Calculated properties

## A15 V3Ga [Pm-3n]
SCAN results
DOS near EF (about ±0.2 eV): 1.212 states/eV per atom
spin polarization around the Fermi energy: -41.02 %
largest on-site spin moment: 0.484 μ_B

## Ti4AlSiC2 [Pm], at 10 GPa
DFT (PBE) results
DOS near EF (about ±0.2 eV): 0.405 states/eV per atom

## Nd2CuO4 [I4/mmm], on the lattice of Gd2CuO4
DFT-LDA results
DOS near EF (about ±0.2 eV): 2.674 states/eV per atom
spin polarization around the Fermi energy: 97.36 %
largest on-site spin moment: 2.703 μ_B
expt.: unstrained Nd2CuO4 (I4/mmm): ordered moment = 1.3 μB (for Nd, 0.4 K, neutron diffraction)

## NbTi4N5 [R-3m]
r2SCAN meta-GGA results
DOS near EF (about ±0.2 eV): 0.429 states/eV per atom

## tetragonal CsO2, at 6 GPa
DFT (PBEsol) results
DOS near EF (about ±0.2 eV): 1.943 states/eV per atom
average Fermi velocity: 1.215 10⁵ m/s

## Fe2CoPd [P4/mmm], +0.8% uniaxial strain along [100]
RPBE results
DOS near EF (about ±0.2 eV): 0.621 states/eV per atom
average Fermi velocity: 3.697 10⁵ m/s
spin polarization around the Fermi energy: -56.62 %
largest on-site spin moment: 3.012 μ_B
elastic strain energy: 0.489 meV atom⁻¹
axial stress under uniaxial loading (tensile positive): 1.417 GPa

## WTaSe2Te2 [P3m1]
DFT (PBE) results
DOS near EF (about ±0.2 eV): 0.541 states/eV per atom

## MoRu [P-6m2], -1.2% biaxial strain in the (0001) plane
rev-vdW-DF2 results
DOS near EF (about ±0.2 eV): 0.835 states/eV per atom
average Fermi velocity: 5.522 10⁵ m/s